First-principles data

compound; space group; measured; theory; V/N [Å³ per atom]
CaIrO3; Cmcm; volume = 11.34 Å³/atom (diffraction); HSE; 11.3
antifluorite K₂Te; -; volume = 45.15 Å³/atom (diffraction); DFT-LDA; 41.5
FeSO4; Pnma; volume = 11.81 Å³/atom (293 K, diffraction); AM05; 11.8
witherite (BaCO₃); -; volume = 15.23 Å³/atom (298 K, diffraction); AM05; 15.3
Cr₂₃C₆; Fm3̄m; volume = 10.41 Å³/atom (diffraction); r2SCAN+D3; 10.2
HfGeO₄; I4₁/a; volume = 10.34 Å³/atom (diffraction); BEEF-vdW; 10.7
xenotime TmPO₄; -; volume = 11.62 Å³/atom (diffraction); revTPSS; 11.6
iseite (Mn₂Mo₃O₈); -; volume = 11.48 Å³/atom (293 K, diffraction); B3LYP; 11.7
Li₂In₂SiS₆; Cc; volume = 21.87 Å³/atom (296 K, diffraction); revPBE+D3; 20.6
SrGe₂; P3̄m1; volume = 25.11 Å³/atom (diffraction); optB88-vdW; 25.7
Nb₂SnC MAX phase; -; -; PBE0; 15.6
Mg₇Si₄O₁₄(OH)₂; C2; Mg7Si4O14(OH)2 (Pmma): volume = 9.28 Å³/atom (diffraction); GGA-PBEsol; 9.3